{"formula": "cubic SrTiO3", "sg": "Pm-3m", "case": "-1.2% biaxial strain in the (111) plane", "lab value": "unstrained SrTiO3 (cubic perovskite, Pm-3m): smallest direct gap 3.77 eV (single crystal, 300 K, spectroscopic ellipsometry)", "xc": "evGW@r²SCAN", "calculated minimum direct band gap [eV]": 4.598}
{"formula": "InGa3Al3P7", "sg": "R3m", "xc": "r²SCAN+D3(BJ)-ATM+SOC", "calculated minimum direct band gap [eV]": 1.694}
{"formula": "Hg4Cd2SeTe5", "sg": "Cm", "case": "at the lattice parameters of Hg4Zn2SeTe5", "xc": "DFT-HSE06", "calculated minimum direct band gap [eV]": 0.515}
{"formula": "otavite (cadmium carbonate)", "sg": "R-3c", "xc": "PBE0@PBE", "calculated minimum direct band gap [eV]": 6.306}
{"formula": "BaCu2SiSe4", "sg": "I222", "lab value": "BaCu2SiSe4 (P3221): band gap 2.62 eV (powder)", "xc": "r²SCAN-L", "calculated minimum direct band gap [eV]": 0.974}
{"formula": "CsKIn2F6", "sg": "R3", "case": "(10-10) biaxial strain, ε∥ = +2.4%, ε⊥ = 0", "xc": "DFT-r2SCAN", "calculated minimum direct band gap [eV]": 3.868}
{"formula": "CuBiO2", "sg": "Pma2", "xc": "DFT-r2SCAN", "calculated minimum direct band gap [eV]": 1.248}
{"formula": "AlB3As4", "sg": "R3m", "case": "+2% [1-100] uniaxial strain", "xc": "DFT-r2SCAN", "calculated minimum direct band gap [eV]": 0.895}
{"formula": "C26H10F2N4S2", "sg": "P-1", "case": "P = 2 GPa", "xc": "HSE06+D3", "calculated minimum direct band gap [eV]": 0.972}
{"formula": "Pt2SnGeSe2", "sg": "P2_1", "xc": "DFT-HSE06", "calculated minimum direct band gap [eV]": 1.161}
{"formula": "Ruddlesden–Popper Sr3Ti2O7", "sg": "I4/mmm", "case": "(110) plane strained biaxially by -4.5%", "xc": "DFT-HSE06", "calculated minimum direct band gap [eV]": 3.535}
{"formula": "ordered In0.5Al0.5As", "sg": "P3m1", "xc": "DFT-r2SCAN", "calculated minimum direct band gap [eV]": 1.077}